Calculated properties

PuCl3, sheet by LDA+U+SOC -> net magnetization 1.16 μB/atom
tetragonal NdPd₂Sn₂ (space group I4/mmm), ε_[100] = -1%, uniaxial by r²SCAN (remark: doubtful: the cells may be in different spin or electronic states, so their differences needn't come from the stated change) -> net magnetization 0.74 μB/atom
Na2AlVO4 (space group P2/m) by HSE06 (remark: not the ground state) -> net magnetization 0.00 μB/atom
trigonal Rh₃Pt₂Ni (space group P3m1) by r²SCAN (remark: not the ground state) -> net magnetization 0.78 μB/atom
tetragonal LaCoGe (space group P4/nmm), biaxially strained by -2.25% in the (001) plane by HSE06 -> net magnetization 0.13 μB/atom
tetragonal Co₃B (space group I4̄2m) by PBEsol -> net magnetization 0.81 μB/atom [experiment: Co3B (Pnma): net moment 0.825 μB/atom (at a low temperature, on a bulk sample)]
trigonal Mn₂SeTe (space group P3m1) by WC (remark: not the ground state) -> net magnetization 2.48 μB/atom
orthorhombic BaFePtP₂ (space group F222) by BLYP -> net magnetization 0.00 μB/atom
B20 CrGe (space group P213), +1.5% uniaxial strain along [111] by rev-vdW-DF2 -> net magnetization 0.36 μB/atom
NbW2Mo3Co7 (space group R3m), -1.2% biaxial strain in the (0001) plane by PBEsol -> net magnetization 0.10 μB/atom
tetragonal Ti₂Fe₂Ir₂SnAl (space group P4̄m2), ε_[110] = -2%, uniaxial by SCAN+rVV10 -> net magnetization 0.13 μB/atom
Li2MnCl4 (space group I-42m) by LDA -> net magnetization 0.71 μB/atom
orthorhombic MgNiGaO₄ (space group Imma), biaxially strained by +1% in the (100) plane by HSE06 -> net magnetization 0.14 μB/atom
Ca3Mn2O7 (space group I4/mmm) by r2SCAN+rVV10 (remark: not the ground state) -> net magnetization 0.50 μB/atom
rhombohedral MnCu₄Sn (space group R3m) by BEEF-vdW -> net magnetization 0.00 μB/atom
orthorhombic Fe₄PtNi (space group Cmmm) by MVS -> net magnetization 2.09 μB/atom
Ni3Cu2Co2 (space group C2/m) by PBEsol -> net magnetization 0.67 μB/atom
MnZnF4 (space group C2/c) by SOGGA11 -> net magnetization 0.83 μB/atom
trigonal CoNi₄Al₅ (space group P3m1), under 4 GPa pressure by HSE06 -> net magnetization 0.24 μB/atom
Fe2PtMn3Ni2 (space group R3m), on the lattice of Fe2CoMn3Ni2 by PBEsol (remark: doubtful: the cells may be in different spin or electronic states, so their differences needn't come from the stated change) -> net magnetization 0.27 μB/atom
rhombohedral Na₂HgMnCl₆ (space group R3), AFM, alternating (101̄0) planes by v2-sregTM -> net magnetization 0.00 μB/atom
orthorhombic NiPd₄In (space group Cmmm) by r2SCAN+rVV10 -> net magnetization 0.19 μB/atom
BaCrFeP2O8 (space group R3) by r²SCAN -> net magnetization 0.46 μB/atom
monoclinic C₁₀H₂₄N₂NiO₆ (space group C2), under 4 GPa pressure by HISS -> net magnetization 0.05 μB/atom